Computed values

## Lu2SrS4 (#62)
HSE06 results
calculated band gap: 2.5 eV

## YSrLiS3 (#62)
G0W0 with spin-orbit coupling results
calculated band gap: 3.6 eV

## Cs3VSe4 (I-43m)
G0W0 with spin-orbit coupling results
calculated band gap: 3.0 eV

## orthorhombic MgSiN2 (Pna21)
HSE06 results
calculated band gap: 5.5 eV
lab value: band gap 5.6 eV (wurtzite-type superstructure, orthorhombic, powder, X-ray absorption and emission spectroscopy)

## Ba3Al5 (P63/mmc), no spin
r2SCAN results
calculated band gap: 0.0 eV

## cubic trilithium antimonide, NSP calculation
r2SCAN+rVV10 results
calculated band gap: 1.1 eV
lab value: Li3Sb (β, Fm-3m): band gap 1.25 eV

## BaGeO3 (P212121)
HSE06 results
calculated band gap: 5.5 eV

## Sn8TiHf7O32 (#69)
r2SCANh results
calculated band gap: 3.8 eV

## Al2SiS (#122)
HSE06 results
calculated band gap: 1.8 eV

## LiNaTe (#62)
HSE06 results
calculated band gap: 3.2 eV

## HfLi2Se2S (#71)
G0W0 with spin-orbit coupling results
calculated band gap: 1.9 eV

## Al2SnS4 (Cccm)
HSE06 results
calculated band gap: 2.6 eV